First-principles data

* CaRu2CP (Cmcm): r²SCAN bare intraband plasma frequency ħω_p 3.50 eV, minimum unscreened plasma energy over polarizations 3.31 eV, energy of the lowest plasmon mode 18.43 eV, solar-weighted absorptance of an optically thick sample 50 %, luminous transmittance T_lum for a 10 nm thin film 29 %, hyperbolic bandwidth 0.00 eV
* MnCmO3 (Pnma): r2SCAN+U electron density-of-states effective mass 1.5 mₑ, N_C (300 K) 4.4e+19 cm^-3, ΔE to next CB (same spin) 0.87 eV, energy separation to the opposite-spin conduction band minimum 2.04 eV, effective mass of holes 2.7 mₑ, density-of-states mass m_d* for holes 2.9 mₑ
* Hf6In2N (P-3m1): r²SCAN compression modulus 128 GPa
* Pd12Cu6In (R-3): r²SCAN atomic volume 14.2 A^3/atom
* Ra2Cu2PuSe5 (C2/m): r2SCAN+rVV10 electron effective mass at 10° from c* 2.0 mₑ, effective mass of electrons at an angle of 10° to the crystallographic a axis 12 mₑ, conduction-band effective mass along b 12 mₑ
* YbAu2In4 (P2_1/m): r²SCAN ρ × λ (worst axis) 29.8 ×10⁻¹⁶ Ω m²
* dehydroxylated pyrophyllite (Al2Si4O11) (P-1): HSE06 computed smallest direct gap 6.12 eV, computed energy gap including spin-orbit interaction 6.12 eV
* HfNbIr2 (P4/mmm): r²SCAN average Bader volume per Hf atom 12.0 Å³, average Bader volume per Nb atom 13.1 Å³, average Bader volume per Ir atom 20.6 Å³
* CaNpO4 (C2/m): r²SCAN μ_0M 0.15 T
* AgTaO2(SeO3) (Pbcm): r²SCAN hull distance 0.0 meV per atom, cohesive energy per atom 5.18 eV/atom, mass per unit volume 6.49 g/cm³, DFT+SOC formation energy -1.726 eV/atom
* La2Co3 (Immm): r²SCAN La-site V_zz -12.2 ×10²¹ V/m², EFG asymmetry parameter η at the La site 0.89, La quadrupolar coupling magnitude 60.8 MHz, highest ν_NQR(La) 11.9 MHz
* C6H9N3O2 (P2_12_12_1): r2SCAN+rVV10 atomic volume 8.4 A^3/atom [measured: volume = 8.77 Å³/atom (105 K, diffraction)]
* MgInBi (Pnma): r2SCAN+rVV10 In quadrupolar coupling magnitude 121 MHz, highest ν_NQR(In) 20.2 MHz, Bi-site V_zz -15.2 ×10²¹ V/m², EFG asymmetry parameter η at the Bi site 0.82, Bi quadrupolar coupling magnitude 155 MHz, highest ν_NQR(Bi) 24.4 MHz
* TlCrP2O7 (P2_1/c): r2SCAN+U compression modulus 69 GPa
* Y2RhPt3In2 (P3m1): r²SCAN ratio of absorption cross-section to particle volume for a small sphere suspended in water at wavelengths of 400 to 700 nm 21 μm²/μm³, ratio of absorption cross-section to particle volume for a small sphere suspended in water at wavelengths of 700 to 1350 nm 5.8 μm²/μm³
* Mg2MnTiN4 (P2/m): r²SCAN C46 -9.4 GPa
* La3RhIn5 (P-62m): r²SCAN L* 78, CIELAB red-green coordinate a* 3, CIELAB b* 0.00, CIELAB chroma C* 3
* Mg6Zn2In (Immm): r²SCAN L* 93, CIELAB red-green coordinate a* 0.00, CIELAB b* 0.00, CIELAB chroma C* 0.00
* CsKNp2O7 (P4/mmm): HSE06 computed smallest direct gap 3.20 eV
* MoNi14Ga (P4/mmm): r²SCAN μ_0M 0.42 T, spin polarization ratio at the Fermi level -70 %
* LaSnGe2 (P4/mmm): r²SCAN ε_2 at 3 eV excluding the intraband (Drude) term 12, ε_2 at 5 eV excluding the intraband (Drude) term 6.1
* CaSc3Pd8 (R3m): r²SCAN average Bader volume per Ca atom 13.0 Å³, average Bader volume per Sc atom 12.3 Å³, average Bader volume per Pd atom 20.1 Å³
* Mn2VF8 (I-42m): r2SCAN+U shortest V–F bond length 1.87 Å, shortest Mn–F bond length 2.05 Å
* Li7Nb8O24 (P1): r²SCAN effective density of states for holes at room temperature 8.2e+20 cm^-3, energy offset ΔE to the next same-spin valence band 0.01 eV, magnitude of the VBM offset between spin channels 0.03 eV
* ScCrB4 (Pbam): r²SCAN C44 208 GPa, C55 202 GPa, C66 257 GPa
* Ba(NO3)Cl (Pnma): r2SCAN shifted to the HSE06 gap direct absorption onset at α = 1 μm⁻¹ 5.06 eV, computed energy difference ΔE (absorption onset minus band gap) 0.17 eV, direct absorption onset at α = 10 μm⁻¹ 5.30 eV, linear absorption coefficient (direct transitions, 589 nm) 0.00 per μm, photovoltaic efficiency limit of a 0.5 μm film from direct optical transitions 0.0 %
* Ca2Ir2AlSn3 (Cm): r²SCAN bare intraband plasma frequency ħω_p 4.16 eV, minimum unscreened plasma energy over polarizations 3.46 eV, energy of the lowest plasmon mode 15.31 eV, solar-weighted absorptance of an optically thick sample 47 %, luminous transmittance T_lum for a 10 nm thin film 32 %, hyperbolic bandwidth 0.00 eV
* Rb4AuBrCl2 (I4/mmm): r2SCAN+rVV10 shifted to the HSE06 gap refractive index n (λ → ∞) 1.72, electronic part of the relative permittivity (ε_el) 2.97, n(589 nm) 1.78, long-wavelength birefringence 0.010, birefringence (λ = 589 nm) 0.016, reciprocal dispersive power 18
* ammonium tetrafluorogallate (NH4GaF4) (I4/mcm): r2SCAN+rVV10 number of electrons in occupied 2p states per N atom 4.2, DOS-weighted average of E − E_VBM over occupied N 2p states -5.75 eV, number of electrons in occupied 1s states per H atom 0.4, DOS-weighted average of E − E_VBM over occupied H 1s states -5.77 eV, number of electrons in occupied 4s states per Ga atom 0.4, DOS-weighted average of E − E_VBM over occupied Ga 4s states -5.08 eV
* CrHfTe4 (P2/m): r2SCAN+rVV10 average Bader volume per Cr atom 12.2 Å³, average Bader volume per Hf atom 14.7 Å³, average Bader volume per Te atom 36.0 Å³
* orthorhombic lanthanum orthotantalate: r²SCAN band gap pressure coefficient -17.7 meV/GPa, computed derivative of the band gap with respect to ln V 2.24 eV, computed derivative of the smallest direct gap with respect to ln V 5.78 eV, B 127 GPa
* CaNi5As2 (Immm): r²SCAN C11 190 GPa, C12 84.5 GPa, C13 102 GPa, C22 277 GPa, C23 83.9 GPa, C33 224 GPa